First-principles data

Compound  Space group  System  observed  Method  Result
Ti₄P₂IBr  #187  2 + 2 superlattice  -  PBE  calculated density 5.319 g/cm3; nearest-neighbor distance averaged over all atoms 2.572 Å; lattice parameter along the a axis 3.443 Å; c lattice constant 28.00 Å; average distance between Br and its 6 nearest neighbours 2.765 Å; average distance between I and its 6 nearest neighbours 2.869 Å
HfMoC₂  #164  -  -  PBE  calculated density 10.37 g/cm3; nearest-neighbor distance averaged over all atoms 2.266 Å; lattice parameter along the a axis 3.155 Å; c lattice constant 5.544 Å; average distance between C and its 6 nearest neighbours 2.290 Å
ferroelectric LiNbO3  R3c  -  density 4.7 g/cm³ (point group 3m, single crystal), a = 5.148 Å (trigonal, single crystal)  PBEsol  calculated density 4.684 g/cm3; nearest-neighbor distance averaged over all atoms 1.914 Å; lattice parameter along the a axis 5.127 Å; average distance between Nb and its 6 nearest neighbours 1.997 Å
Li₂Mg₂BiAs  #11  4 + 4 superlattice  -  PBEsol  calculated density 4.819 g/cm3; nearest-neighbor distance averaged over all atoms 2.724 Å; lattice parameter along the a axis 7.048 Å; lattice constant b 4.042 Å; c lattice constant 16.76 Å; angle between the a and c axes of the conventional cell 90.43 deg
ZnCdTi₂C₂Se₂  #25  2 + 2 superlattice  -  PBE  calculated density 5.008 g/cm3; nearest-neighbor distance averaged over all atoms 2.161 Å; lattice parameter along the a axis 3.538 Å; lattice constant b 15.36 Å; c lattice constant 5.559 Å; average distance between Cd and its 2 nearest neighbours 2.258 Å
HfZrTi₂Si₄  #2  2 + 2 superlattice  -  r2SCAN  calculated density 6.162 g/cm3; nearest-neighbor distance averaged over all atoms 2.529 Å; lattice parameter along the a axis 5.148 Å; lattice constant b 6.759 Å; c lattice constant 7.401 Å; average distance between Zr and its 7 nearest neighbours 2.722 Å
WGe₂  #139  -  density 12.1 g/cm³ (MoSi2 type, X-ray density, Ge-rich limit of homogeneity range, X-ray powder diffraction), a = 3.337, c = 8.276 Å (MoSi2 type, W-rich limit of homogeneity range, quenched from 77 kbar synthesis, X-ray powder diffraction)  PBE  calculated density 11.80 g/cm3; nearest-neighbor distance averaged over all atoms 2.701 Å; lattice parameter along the a axis 3.343 Å; c lattice constant 8.287 Å; average distance between Ge and its 10 nearest neighbours 2.747 Å
CuPt-ordered GaAlAs₂  #160  -  -  PBE  calculated density 4.303 g/cm3; nearest-neighbor distance averaged over all atoms 2.487 Å; lattice parameter along the a axis 4.068 Å; c lattice constant 19.92 Å; average distance between As and its 4 nearest neighbours 2.491 Å
NbMoSe2S2  P3m1  4 + 4 superlattice  -  PBE+D3(BJ)  calculated density 5.945 g/cm3; nearest-neighbor distance averaged over all atoms 2.497 Å; lattice parameter along the a axis 3.282 Å; c lattice constant 24.61 Å; average distance between S and its 3 nearest neighbours 2.446 Å; average distance between Se and its 3 nearest neighbours 2.549 Å
MoNiCuIr  Pmmm  -  -  PBEsol  calculated density 13.27 g/cm3; nearest-neighbor distance averaged over all atoms 2.607 Å; lattice parameter along the a axis 3.646 Å; lattice constant b 3.728 Å; c lattice constant 3.779 Å; average distance between Ir and its 12 nearest neighbours 2.629 Å
TaVCo₆  #65  1 + 1 superlattice  -  PBEsol  calculated density 10.85 g/cm3; nearest-neighbor distance averaged over all atoms 2.455 Å; lattice parameter along the a axis 5.008 Å; lattice constant b 7.126 Å; c lattice constant 5.023 Å; average distance between V and its 12 nearest neighbours 2.495 Å
CoCu  #129  2 + 2 superlattice  -  PBE  calculated density 8.873 g/cm3; nearest-neighbor distance averaged over all atoms 2.472 Å; lattice parameter along the a axis 2.545 Å; c lattice constant 7.076 Å; average distance between Cu and its 12 nearest neighbours 2.560 Å; average distance between Co and its 12 nearest neighbours 2.503 Å
In4N2SbAs  Pmm2  2 + 2 superlattice  -  PBEsol  calculated density 6.353 g/cm3; nearest-neighbor distance averaged over all atoms 2.346 Å; lattice parameter along the a axis 3.876 Å; lattice constant b 15.87 Å; c lattice constant 5.813 Å; average distance between Sb and its 4 nearest neighbours 2.767 Å
SrAl₄  #139  -  density 2.948 g/cm³ (X-ray density), a = 4.459 Å  PBEsol  calculated density 2.971 g/cm3; nearest-neighbor distance averaged over all atoms 2.783 Å; lattice parameter along the a axis 4.417 Å; c lattice constant 11.20 Å; average distance between Sr and its 16 nearest neighbours 3.474 Å
HfTiWMoSi₄  #6  2 + 2 superlattice  -  PBEsol  calculated density 8.515 g/cm3; nearest-neighbor distance averaged over all atoms 2.602 Å; lattice parameter along the a axis 4.820 Å; lattice constant b 3.101 Å; c lattice constant 16.14 Å; angle between the a and c axes of the conventional cell 90.01 deg
TiSeS  #164  4 + 4 superlattice  -  r²SCAN+D3(BJ)  calculated density 4.317 g/cm3; nearest-neighbor distance averaged over all atoms 2.481 Å; lattice parameter along the a axis 3.467 Å; c lattice constant 23.48 Å; average distance between Se and its 3 nearest neighbours 2.531 Å; average distance between S and its 3 nearest neighbours 2.432 Å